crystal, space group, system, experimental value, method, remark, result
ZrNbVN3, "P-3m1, No. 164", -, -, SevenNet-l3i5 (machine-learned potential), -, K0 260 GPa
B2 CoGa, "Pm-3m, No. 221", sheared by +2.25% between the [001] and [110] axes, -, r2SCAN, without LO-TO splitting, highest optical phonon frequency at Γ 260 1/cm
Ti3Pd3GeSi2, "P-62m, No. 189", -, -, HSE06, -, density of states within about 0.2 eV of the Fermi energy 0.377 states/eV per atom
AgCNS, R3m, +0.5% uniaxial strain along [1-100], -, r2SCAN, -, mean lateral strain ε_lat -0.204 %
MgB2SeS3, "Cm, No. 8", "biaxially strained by +2.25% in the (100) plane, cell otherwise fixed", -, HSE06, -, theoretical minimum vertical band gap 3.166 eV; strain energy 6.867 meV/atom; half-trace of the in-plane stress tensor (compression negative) 2.580 GPa
InAl3P3N, "P3m1, No. 156", -, -, r2SCAN, without LO-TO splitting, highest optical phonon frequency at Γ 713 1/cm
ZrNb3C3, R3m, -, -, MACE-MPA-0 (machine-learned potential), -, frequency of the lowest Γ-point optical mode (negative values denote imaginary frequencies) 76.22 1/cm
MgZnO2, "P4/nmm, No. 129", external pressure of 2 GPa, -, rigid-ion Morse (force field), -, mean atomic volume 9.2 A^3/atom
Fr2CuAgTiS4, "C222, No. 21", +2% [010] uniaxial strain, -, HSE06, -, theoretical Eg 2.47 eV
Ca2LaNbO6, R-3, -, -, PBEsol, -, average electron effective mass 1.00 m_0
LiGaTe2, "R-3m, No. 166", -, -, r2SCAN, -, mean atomic volume 24.9 A^3/atom
Ag2Al3, "I4/mmm, No. 139", -, -, PBEsol, -, density of states within about 0.2 eV of the Fermi energy 0.247 states/eV per atom; free-carrier plasma energy averaged over all directions 8.080 eV; in-plane Drude plasma frequency 9.423 eV; c-axis Drude plasma frequency 4.271 eV; direction-averaged ρλ 10.16 10⁻¹⁶ Ω m²; product of resistivity and electron mean free path in the ab plane 7.630 10⁻¹⁶ Ω m²
Pd4InGa3Sn4, P-43m, -, -, PET-OMat-S (machine-learned potential), -, VRH shear modulus G 12.22 GPa; VRH-averaged elastic modulus E 34.74 GPa; highest Gamma-point phonon wavenumber of the calculated cell 175.9 1/cm; ΔH_mix relative to PdInSn (F-43m) and PdGaSn (F-43m) 4.070 meV/atom; ν_VRH 0.422; polycrystalline longitudinal elastic wave velocity vl 3.373 km s⁻¹
Ta2WCN2, "Amm2, No. 38", -, -, r2SCAN, -, density of states within about 0.2 eV of the Fermi energy 0.060 states/eV per atom; free-carrier plasma energy averaged over all directions 1.673 eV; direction-averaged ρλ 90.45 10⁻¹⁶ Ω m²
Cd4Zn2Se3STe2, C2, -, -, PBEsol+D3(BJ), doubtful: it includes the strain energy of another functional's geometry, E_f -0.43 eV/atom
Ni5Ag, "P4/mmm, No. 123", constrained to the Ni5Cu lattice, -, PBEsol, -, magnetic moment per atom 0.45 Bohr magnetons per atom
W3VSi2C6, "P3m1, No. 156", external pressure of 2.5 GPa, -, r2SCAN, -, density of states within about 0.4 eV of the Fermi energy 0.468 states/eV per atom
Mg4Cl3FAt4, "I-42m, No. 121", -, -, HSE06+D3, -, frequency of the lowest Γ-point optical mode (negative values denote imaginary frequencies) -112.4 1/cm
TiCr2SiC4, "P3m1, No. 156", -, -, SevenNet-0 (machine-learned potential), doubtful: it relaxed to a cell whose proportions differ from the given one's by over 8%, E_f 0.01 eV/atom
ZnP2, "Pna21, No. 33", -, "ZnP2 (P21/c): hole mass = 4.27 m_e (along a, exciton reflectivity and transmission spectra); ZnP2 (P41212): shear modulus = 39.3 GPa (single crystal, ultrasonic velocities)", LDA, -, hole conductivity effective mass (directional harmonic mean) 0.374 m_0; VRH shear modulus G 47.82 GPa; VRH-averaged elastic modulus E 120.4 GPa; ν_VRH 0.259; polycrystalline longitudinal elastic wave velocity vl 6.281 km s⁻¹
YNbGe, "P4/nmm, No. 129", -, -, WC, "doubtful: the average over energy may be far from the value at the Fermi level itself, and can even change the other way", density of states within about 0.2 eV of the Fermi energy 1.068 states/eV per atom
MgNbNi2, P4/mmm, -, -, PBEsol, -, VRH shear modulus G 59.26 GPa; VRH-averaged elastic modulus E 154.7 GPa; C11 189.0 GPa; C12 90.34 GPa; C13 112.0 GPa; C33 184.1 GPa
hexagonal GaTe, P63/mmc, +2.4% uniaxial strain along [1-100], -, LDA, -, frequency of the lowest Γ-point optical mode (negative values denote imaginary frequencies) 19.13 1/cm
MnGaSn, "I4mm, No. 107", +1% biaxial strain parallel to (001), -, HISS, -, mean atomic volume 20.7 A^3/atom
Nb2CoIr3, R-3m, -, -, AM05, -, magnetic moment per atom 0.08 Bohr magnetons per atom
H3SBr, R3m, -3% uniaxial strain along [1-100], -, optB88-vdW, -, frequency of the lowest Γ-point optical mode (negative values denote imaginary frequencies) 124.3 1/cm
Cu2MgGeSe4, I-4, -, -, PBEsol, -, frequency of the lowest Γ-point optical mode (negative values denote imaginary frequencies) 56.30 1/cm
monoclinic Cu2SiS3, Cc, -, -, HSE06, -, mean atomic volume 17.8 A^3/atom
TaRuCo, P63/mmc, +3% uniaxial strain along [0001], -, MACE-MPA-0 (machine-learned potential), -, strain energy 13.04 meV/atom; longitudinal stress in uniaxial tension (+) or compression (−) 9.627 GPa
CsVOBrCl3, "P1, No. 1", -, -, r2SCAN, without LO-TO splitting, highest optical phonon frequency at Γ 1064 1/cm
NaLiCdO2, "C2/m, No. 12", -, -, MACE-MPA-0 (machine-learned potential), without LO-TO splitting, highest optical phonon frequency at Γ 519 1/cm
BaRu2O6, P-31m, -, -, r2SCAN, -, cell length a 5.294 angstrom; unit cell dimension c 5.480 angstrom; ρ 5.438 g cm⁻³; average distance from each atom to its closest neighbor 2.014 angstrom; mean bond length at the Ru site for 6-fold coordination 1.930 angstrom